crystal & symmetry & system & method & speed of sound (longitudinal, polycrystalline) [km s⁻¹] & transverse elastic wave velocity in the polycrystal [km s⁻¹] & Debye temperature derived from elastic moduli [K] & experimental value \\
\hline
wurtzite boron monophosphide & - & -1.2% biaxial strain in the (11-20) plane & GGA-PBEsol & 11.53 & 7.397 & 1078 & unstrained BP (F-43m): Debye temperature 950 K (calorimetric, T→0 limit from published cryogenic heat capacities) \\
ordered CuI$_{0.75}$Cl$_{0.25}$ & P$\bar{4}$3m & - & GGA-PBEsol & 3.525 & 1.643 & 190.2 & - \\
zinc silicon nitride (ZnSiN$_2$) & R$\bar{3}$m & -1.5% uniaxial strain along [1-100] & GGA-PBEsol & 8.547 & 4.674 & 761.7 & - \\
rock-salt calcium monotelluride & - & -2% biaxial strain in the (111) plane & GGA-PBEsol & 4.193 & 2.423 & 256.6 & - \\
A15 Mo3Si & Pm-3n & - & GGA-PBEsol & 7.098 & 3.946 & 538.1 & Debye temperature 560 K (polycrystal, calorimetric, low-temperature specific heat) \\
cubic lithium sulphide & - & +3% biaxial strain in the (110) plane & GGA-PBEsol & 6.879 & 4.382 & 572.2 & - \\
diamond cubic elemental tin & - & +0.75% biaxial strain in the (110) plane & GGA-PBEsol & 3.522 & 1.976 & 199.6 & unstrained Sn (I41/amd): longitudinal speed of sound 3.32 km/s (293 K, isotropic solid), transverse speed of sound 1.67 km/s (298 K); unstrained Sn (gray, Fd-3m): Debye temperature 210 K (calorimetric, low-temperature limit) \\
Ga$_3$Li & Pm$\bar{3}$m & - & PET-OMAD-S (machine-learned potential) & 3.924 & 1.709 & 228.7 & - \\
AlIn3Sb4 & P-43m & - & GGA-PBEsol & 3.701 & 2.018 & 208.5 & - \\
CInTa$_3$ & Pm$\bar{3}$m & - & PET-OMAD-S (machine-learned potential) & 4.450 & 2.022 & 270.4 & - \\
B$_6$Ta$_2$V & R$\bar{3}$m & - & GGA-PBEsol & 7.718 & 4.678 & 749.8 & - \\
NaCl-type rubidium iodide & - & - & GGA-PBE & 2.175 & 1.201 & 106.3 & longitudinal speed of sound 2.25 km/s (at 298 K), transverse speed of sound 1.198 km/s (298 K), Debye temperature 115 K (measured at about half the Debye temperature) \\
B$_6$Nb$_2$Zr & R$\bar{3}$m & - & GGA-PBEsol & 9.326 & 5.790 & 900.6 & - \\
zinc-blende aluminium phosphide & - & -1% biaxial strain in the (001) plane & GGA-PBEsol & 7.984 & 4.391 & 534.8 & unstrained AlP (F-43m): Debye temperature 687 K (300 K) \\
Pb & Fm-3m & at 4 GPa & PET-OMAD-S (machine-learned potential) & 2.469 & 0.961 & 107.2 & Pb (Fm-3m) at ambient pressure: longitudinal speed of sound 1960 m/s (298 K, rolled), transverse speed of sound 0.7 km/s (isotropic); Pb (fcc, Fm-3m) at ambient pressure: Debye temperature 88 K (298 K) \\
Pt & Fm-3m & - & MEAM (force field) & 4.185 & 1.753 & 239.2 & longitudinal speed of sound 4.08 km/s (polycrystal), transverse speed of sound 1730 m/s (293 K), Debye temperature 240 K (fcc) \\